wolframite InNbO4, uniaxially strained by +0.8% along [100] | r2SCAN (remark: doubtful) | electron band mass 1.14 m_e
Co3Ni (P-6m2, hexagonal), biaxial ε∥ = -0.5%, (0001) plane | PBEsol | density of states N(E) averaged over approximately EF ± 0.2 eV 0.959 states/eV per atom | mean carrier speed at the Fermi energy 3.053 10⁵ m/s | electron spin polarization in an energy window around EF -67.75 % | maximum atom-resolved spin moment 1.687 μB
FePd (Pmma) | PBEsol | net magnetization 1.60 Bohr magnetons per atom [observed: Fe0.5Pd0.5 (alloy, Fm-3m): saturation moment per atom 1.604 μB]
CuZnS2O8 (C2/m, monoclinic), biaxial ε∥ = +0.75%, (001) plane | SevenNet-l3i5 (machine-learned potential) | atomic volume 11.8 Å³/atom
CTe2 (Cmce, orthorhombic), pressurized to 2 GPa | HSE06 (remark: doubtful: it includes the strain energy of another functional's geometry) | enthalpy relative to the P42/mnm phase -38.29 meV per atom
Ti5WC2 (Pm, monoclinic) | PBEsol | mass per unit volume 6.700 g/cc | average distance from each atom to its closest neighbor 2.073 Å | cell length a 2.992 Å | cell parameter along the b axis 4.283 Å | c-axis length 8.680 Å | conventional unit cell angle β 94.78 deg
Si2Te3 (P-31m, trigonal) | HSE06 | density of states N(E) averaged over approximately EF ± 0.2 eV 0.315 states/eV per atom
YPd2Al (P6_3/mmc, hexagonal), biaxial ε∥ = -1%, (0001) plane | r2SCAN | cell length a 4.306 Å | c-axis length 9.242 Å | mass per unit volume 7.358 g/cc | average distance from each atom to its closest neighbor 2.679 Å | shortest Pd–X distance (X in the first shell) 2.589 Å | longest Pd–neighbour distance in the first coordination sphere 3.173 Å [observed: unstrained YPd2Al (P63/mmc): a = 4.339, c = 9.105 Å (single crystal, single-crystal X-ray diffraction)]
TiZnIn (P6_3/mmc, hexagonal) | PBEsol | lowest zone-center optical phonon frequency (negative if imaginary) 53.07 cm^-1
YGaPbSi (P4/mmm, tetragonal) | HISS+SOC (remark: doubtful: the k-mesh, or the interpolation on it, may be too coarse) | density of states N(E) averaged over approximately EF ± 0.2 eV 0.336 states/eV per atom
Ce2TiO6 (P-3m1) | PBEsol | lowest zone-center optical phonon frequency (negative if imaginary) -253.7 cm^-1
Li7TaO6 (R3, rhombohedral), biaxial ε∥ = +0.5%, (10-10) plane | HSE06 | c-axis length 14.64 Å | mass per unit volume 4.196 g/cc | average distance from each atom to its closest neighbor 1.920 Å | shortest O–X distance (X in the first shell) 1.857 Å | longest O–neighbour distance in the first coordination sphere 2.076 Å | relative change in the (10-10) interplanar spacing -0.364 %
CaPd2GeSi (P4/nmm, tetragonal) | MACE-MPA-0 (machine-learned potential) | atomic volume 18.5 Å³/atom
Ge2BiSbTe5 (P1, triclinic) | PET-MAD-S 1.6 (machine-learned potential) | atomic volume 32.9 Å³/atom
PdAu5Ag4 (Cmmm, orthorhombic) | HSE06 | E_form -0.08 eV per atom
Y2RePt3Si4 (P-4m2, tetragonal), biaxial ε∥ = +1.5%, (001) plane | LDA | density of states N(E) averaged over approximately EF ± 0.2 eV 0.371 states/eV per atom